HSE06 hybrid DFT predicts that RhCu4Ag4 [I4/mmm] has a computed band gap of 0.00 eV.
HSE12 gives the (100) face of Sn2Pb3Se2Te3 [C2/m, No. 12] (19.1 Å film) a computed band gap of 0.62 eV.
PBEsol+DMFT gives the (110) face of AuNiPd2 [P4/mmm, No. 123] (5.9 Å film) a computed band gap of 0.00 eV.
HSE06 hybrid DFT predicts that ordered Ba0.5Sr0.5FeRhP2 [C222, No. 21] has a computed band gap of 0.00 eV.
DFT (PBEsol) gives the (010) surface of Ga3Al2P4Sb [Imm2] (7.9 Å film) a computed band gap of 0.44 eV.
r2SCAN meta-GGA gives the (10-10) face of NaKRbSb [P-3m1, No. 164] (9.7 Å film) a computed band gap of 0.29 eV.
HSEsol gives the (010) surface of Cd3HgS3Se [Cm] (10.4 Å film) a computed band gap of 2.13 eV.
HSE06+D3(BJ) gives Lu3YbO4Cl4 [Pm, No. 6] (remark: 4f levels left out) a computed band gap of 6.06 eV.
HSE03 gives GaAgNaBO4 [I-4, No. 82] a computed band gap of 2.81 eV.
HSE06 hybrid DFT gives the (10-10) face of Al3Pd2Sc3Si [P-62m, No. 189] (18.4 Å film) a computed band gap of 0.00 eV.
DFT (PBEsol) predicts that the (11-20) face of AuSb [R-3m, No. 166] (6.1 Å film) has a computed band gap of 0.00 eV.
PBE0 predicts that HfFr4Te4 [Fmm2, No. 42] has a computed band gap of 3.51 eV.
PBEsol+DMFT gives a (100)-cut slab of ZnCoIr2 (about 9 Å thick) a computed band gap of 0.00 eV.
r2SCAN meta-GGA gives ordered Mg0.5Zn0.5Pd [P4/mmm, No. 123] a computed band gap of 0.00 eV.
PBEsol+DMFT predicts that the (010) face of Ga2NiSc [Cmcm, No. 63] (4.7 Å film) has a computed band gap of 0.00 eV.
HISS gives Cu2ScYO4 [P-3m1, No. 164] a computed band gap of 4.38 eV.
HSE06 hybrid DFT gives HfGe [Cmcm, No. 63] a computed band gap of 0.00 eV. When HfGe (Pnma) is measured, the band gap is 0 eV (metallic, no gap).
HISS+SOC predicts that a two-dimensional structure of ordered Sn0.8Ge0.2SSe [Cm, No. 8] (2 layers) has a computed band gap of 1.27 eV.
HSEsol predicts that CuRh8 [I4/mmm, No. 139] has a computed band gap of 0.00 eV.
DFT (PBEsol) gives the (100) face of Cu8Se [I4/mmm, No. 139] (11.7 Å film) a computed band gap of 0.00 eV.
HSE06 hybrid DFT gives the (010) face of Cu2GeTe3 [Imm2, No. 44] (12.6 Å film) a computed band gap of 0.00 eV.
DFT-LDA predicts that the (11-20) face of ZnSrSi [P63/mmc, No. 194] (6.4 Å film) has a computed band gap of 0.00 eV.
HSE06 hybrid DFT predicts that the (110) face of Al5AgNi4 [P4/mmm, No. 123] (4.1 Å film) has a computed band gap of 0.00 eV.
SCAN gives ordered HgSi0.5Ge0.5O3 [R-3, No. 148] a computed band gap of 1.27 eV.
HSE06 hybrid DFT predicts that Ru2MoHf3 [P4/mmm, No. 123] has a computed band gap of 0.00 eV.
HISS+SOC predicts that the (11-20) face of SnRaF6 [R-3, No. 148] (3.8 Å film) has a computed band gap of 8.82 eV.
HSE06 hybrid DFT predicts that a (100)-cut slab of InPt2Ti2 (about 7 Å thick (on the ordered crystal's own axes), with Cu for the outermost Pt) has a computed band gap of 0.00 eV.
DFT (PBEsol) gives SnGe2Se6 [C2/c, No. 15] a computed band gap of 1.00 eV.
DFT-LDA predicts that the (010) face of In2Ag2GeO6 [C2/m, No. 12] (9.5 Å film) has a computed band gap of 0.32 eV.
HSE06 hybrid DFT gives NiBr2 [P21/c] a computed band gap of 2.03 eV. In experiments on NiBr2 (R-3m), the band gap is 3.5 eV (single crystal, 100 K, photoconductivity).
HISS predicts that the (110) face of NiRu4Y5 [P4/mmm, No. 123] (9.5 Å film) has a computed band gap of 0.00 eV.
HSEsol predicts that ScGeSe3 [Cmc21, No. 36] has a computed band gap of 0.00 eV.